Simulation summary

- MgCd7Ga [Fmm2, #42]: r2SCAN volume per atom 21.1 Å3/atom
- In4AgAu3As8 [P-1, #2]: PBEsol volume per atom 21.6 Å3/atom
- BiGaO3 [P21/c, #14]: PBEsol volume per atom 14.2 Å3/atom
- CaGe4O9 [C2, #5]: HSE06 volume per atom 12.1 Å3/atom
- CuPd5Au6In4 [Fmmm, #69]: PET-OMAD-S (machine-learned potential) volume per atom 16.4 Å3/atom
- Ba2Ge2AsP3 [C2]: MACE-MPA-0 (machine-learned potential) volume per atom 27.2 Å3/atom
- MgCd3Te3Se [R3m]: r2SCAN volume per atom 33.1 Å3/atom
- Nb4C2SiGe [P-6m2]: PET-OMAD-S (machine-learned potential) volume per atom 13.9 Å3/atom
- Ga3SiCP3 [Pm, #6]: r2SCAN volume per atom 17.3 Å3/atom
- ordered Cu3Zn0.5Cd0.5Sn2O6 [I4mm, #107]: r²SCAN+rVV10 volume per atom 14.3 Å3/atom
- TaW4Ir5 [P4/mmm, #123]: PBEsol volume per atom 14.9 Å3/atom
- NbSi [P213, #198]: r²SCAN+rVV10 volume per atom 16.0 Å3/atom
- YGe2NbO6 [Amm2, #38]: SevenNet-l3i5+D3(BJ) (machine-learned potential) volume per atom 15.6 Å3/atom
- BeAg2Cl4 [I-42m, #121]: PBEsol volume per atom 24.7 Å3/atom
- AlGaSSe2 [Cc]: r2SCAN volume per atom 24.3 Å3/atom
- Ba5P4 [Cmce]: r2SCAN volume per atom 32.9 Å3/atom [experimental value: Ba5P4 (Pnma): volume = 32.10 Å³/atom (diffraction)]
- RhIr2Te6 [C2/m, #12]: r²SCAN+D3(BJ) volume per atom 23.8 Å3/atom
- LiGaS2 [I-42d, #122]: PBEsol volume per atom 20.1 Å3/atom [experimental value: LiGaS2 (Pna21): volume = 19.90 Å³/atom (diffraction)]
- ZrHf2Se [Cmcm]: r2SCAN volume per atom 20.2 Å3/atom
- PdPt5AlIn [Immm, #71]: SevenNet-0 (machine-learned potential) volume per atom 15.9 Å3/atom
- β′-TiNi2Al: MEAM (force field) volume per atom 12.2 Å3/atom
- alpha-Mg2C3: PBEsol volume per atom 12.5 Å3/atom
- Cd2ZnS2Te [Imm2, #44]: HSE06 volume per atom 26.5 Å3/atom
- BaNiRuGe2 [I-4m2]: r2SCAN volume per atom 20.8 Å3/atom
- Nb4VSn2 [R-3m]: r2SCAN volume per atom 18.5 Å3/atom
- CsHSe [P21/m, #11]: r2SCAN volume per atom 34.3 Å3/atom
- Ir2MgAl [P4/mmm]: r2SCAN volume per atom 14.0 Å3/atom
- La4NiPt5Mn2Si8 [Fmm2, #42]: SevenNet-l3i5 (machine-learned potential) volume per atom 17.8 Å3/atom
- half-Heusler TiNiSb: r2SCAN volume per atom 17.2 Å3/atom [experimental value: volume = 16.87 Å³/atom (diffraction)]
- PtCoO2 [R-3m, #166]: PBEsol volume per atom 10.1 Å3/atom
- NaHgSe [C2/m, #12]: PBEsol (remark: doubtful: it relaxed to a cell whose proportions differ from the given one's by over 8%) volume per atom 27.5 Å3/atom
- Sr2Ca3IrPd [P-1]: r2SCAN volume per atom 31.0 Å3/atom